Computed values

A15 SnZr₃
functional: DFT (PBEsol)
a-axis length: 5.570 Å
ρ: 7.543 g/cm^3
mean NN distance: 2.867 Å
expt.: a = 5.63 Å (diffraction)

LaAlO3 [Pm-3m], on the lattice of LaCrO3
functional: LAK
theoretical energy gap: 4.04 eV
expt.: unstrained LaAlO3 (perovskite, R-3c): band gap = 5.6 eV

Ge₄Si₅C₅ [Cm], -3.6% strain along [100], no Poisson relaxation
functional: PET-OMat-S (machine-learned potential)
E_strain: 12.64 meV per atom
tension-positive uniaxial stress: -8.328 GPa

RuTiSr₂O₆ [I4/m]
functional: optB88-vdW
magnetic moment per atom: 0.18 μB per atom

CrYGe₃ [P6₃/mmc], magnetic moments reversed on every other (0001) plane
functional: DFT (PBEsol)
magnetic moment per atom: 0.00 μB per atom

Mg3MnNi2 [Fd-3m]
functional: DFT (PBE)
highest spin magnetic moment among all atomic sites: 3.060 Bohr magnetons

As₂Se₃, two-dimensional crystal, uniaxially strained by -1.6% along a shortest lattice vector
functional: HSE06@PBE
theoretical smallest valence-to-conduction band gap at the same k-point: 2.330 eV

TiSiC₂ [P3m1], in the ZrSiC₂ lattice
functional: DFT (PBEsol)
electron band mass: 0.76 m_0

Si3CGe2 [P3m1]
functional: DFT-LDA
theoretical energy gap: 0.00 eV

Fe₅B₂P [I4/mcm], +3% (001) biaxial strain
functional: DFT (PBEsol)
magnetic moment per atom: 1.04 μB per atom
expt.: unstrained Fe5B2P (tetragonal Cr5B3-type, I4/mcm): saturation moment per atom = 1.075 μB (single crystal, magnetisation)

Cu₂SeP [R-3m]
functional: PBE+D3
DOS within ~0.2 eV of E_F: 0.525 states/eV per atom
average Fermi velocity: 7.237 10⁵ m/s

SnPN₃ [Amm2]
functional: DFT (PBE)
hole effective mass (harmonic mean over directions): 0.902 m_0